DFT results

| Formula | Space group | Case | Theory | net magnetic moment μ [Bohr magnetons per atom] | observed |
|---|---|---|---|---|---|
| La3SnVO8 (lanthanum tin vanadium oxide) | Cmcm | - | PBE+U | 0.00 | - |
| CoPtAl2 intermetallic | P4/mmm | - | LDA (VWN) | 0.14 | - |
| Sc2RuBiO6 (scandium ruthenium bismuth oxide) | R3 | ε_biax = +1.5% in the (0001) plane, all other strains zero | DFT-PBE | 0.10 | - |
| Fe3CoPtNi intermetallic | P3m1 | biaxial ε∥ = -1.5%, (0001) plane | DFT-PBEsol | 1.58 | - |
| Gd4Ni13C4 (gadolinium nickel carbide) | Cmmm | - | PBE+U | 1.33 | - |
| Eu2RuSi3 (europium ruthenium silicide) | P6/mmm | - | PBE+U | 2.32 | - |
| thiospinel zinc thiochromite | - | in the ferromagnetic phase | PBE+U | 0.86 | ZnCr2S4 (Fd-3m): saturation moment per atom 0.8571 μB (single crystal, in a saturating field, 1.5 K, pulsed-field magnetisation) |
| vanadium monoxide | R-3m | +0.5% uniaxial deformation along [0001] | PBEsol+U | 0.00 | - |
| Mn2PtPdNi4 intermetallic | Pmmm | - | DFT-PBEsol | 1.15 | - |
| PbCr2SiO6 | P4mm | at the lattice parameters of PbCr2GeO6 | DFT-r2SCAN | 0.40 | - |
| AuFeOS | R3m | ε_biax = +2.4% in the (0001) plane, all other strains zero | rev-vdW-DF2 | 0.50 | - |
| MnPtTe2 (manganese platinum telluride) | Imm2 | biaxial ε∥ = +2.4%, (001) plane | DFT-PBE | 0.92 | - |
| SnVS4 (tin vanadium sulfide) | - | sheet | RPBE | 0.15 | - |
| KLaCrO4 (potassium lanthanum chromium oxide) | Cmmm | (001)-layered antiferromagnetic order | DFT-PBEsol | 0.08 | - |
| VSSe | - | sheet | DFT-PBE | 0.30 | - |
| EuPt2NiGe2 (europium platinum nickel germanide) | P63/mmc | - | PBE+U | 1.19 | - |